Computed values

Q: What does MACE-MPA-0 (machine-learned potential) give for Zn2C in Fm-3m (remark: without LO-TO splitting)?
A: The ω_max(Γ) is 205 cm-1.

Task: estimate the PBE+D3 result for wurtzite ZnS in P63mc (remark: without LO-TO splitting).
Answer: ω_max(Γ) 342 cm-1
Experimentally, ZnS (F-43m) has a highest zone-centre phonon of 276.9 cm⁻¹ (inelastic neutron scattering at room temperature).

Task: estimate the PBE+D3 result for CdSiN2 in R3m (at 4 GPa) (remark: without LO-TO splitting).
Answer: ω_max(Γ) 1087 cm-1

Task: estimate the revPBE+D3(BJ) result for ordered AlP0.5As0.5 in R-3m (remark: without LO-TO splitting).
Answer: ω_max(Γ) 353 cm-1

Task: estimate the DFT-PBEsol result for A15 trivanadium silicide ((111) plane strained biaxially by +1%, remaining dimensions unchanged) (remark: without LO-TO splitting).
Answer: ω_max(Γ) 341 cm-1

Task: estimate the DFT-PBEsol result for Zn2CuMg in Fm-3m (remark: without LO-TO splitting).
Answer: ω_max(Γ) 284 cm-1

Task: estimate the SevenNet-l3i5 (machine-learned potential) result for GaCr3O in Pm-3m (at 10 GPa) (remark: without LO-TO splitting).
Answer: ω_max(Γ) 535 cm-1

Task: estimate the RPBE result for cuprite dicopper oxide (remark: without LO-TO splitting).
Answer: ω_max(Γ) 582 cm-1
As measured, Cu2O (Pn-3m) has a highest zone-centre phonon of 605 cm⁻¹ (cuprite, single crystal, infrared reflectance with Kramers-Kronig transformation).

Q: What does DFT-PBEsol give for Al3Mn in Pm-3m (remark: without LO-TO splitting)?
A: The ω_max(Γ) is 384 cm-1.

Task: estimate the DFT-PBEsol result for PdLi2Sb in F-43m (remark: without LO-TO splitting).
Answer: ω_max(Γ) 368 cm-1

Task: estimate the MACE-MPA-0 (machine-learned potential) result for orthorhombic barium iodide in Pnma (+3% isotropic strain within the (001) plane) (remark: without LO-TO splitting).
Answer: ω_max(Γ) 102 cm-1

Q: What does DFT-PBEsol give for K4CdP2 in R-3m (-0.8% uniaxial strain along [11-20]) (remark: without LO-TO splitting)?
A: The ω_max(Γ) is 344 cm-1.
As measured, unstrained K4CdP2 (R-3m) has a highest zone-centre phonon of 355 cm⁻¹ (powder, far-infrared absorption).

Task: estimate the MACE-MPA-0 (machine-learned potential) result for Sn2Ag3Pd3 in Pmm2 (remark: without LO-TO splitting).
Answer: ω_max(Γ) 158 cm-1

Task: estimate the SevenNet-l3i5 (machine-learned potential) result for GaIn2PAs2 in P3m1 (remark: without LO-TO splitting).
Answer: ω_max(Γ) 329 cm-1

Q: What does SevenNet-l3i5 (machine-learned potential) give for In2Ti3Zr3C2 in P4mm (remark: without LO-TO splitting)?
A: The ω_max(Γ) is 567 cm-1.

Task: estimate the DFT-PBEsol result for Ge3S2Se in Immm (remark: without LO-TO splitting).
Answer: ω_max(Γ) 212 cm-1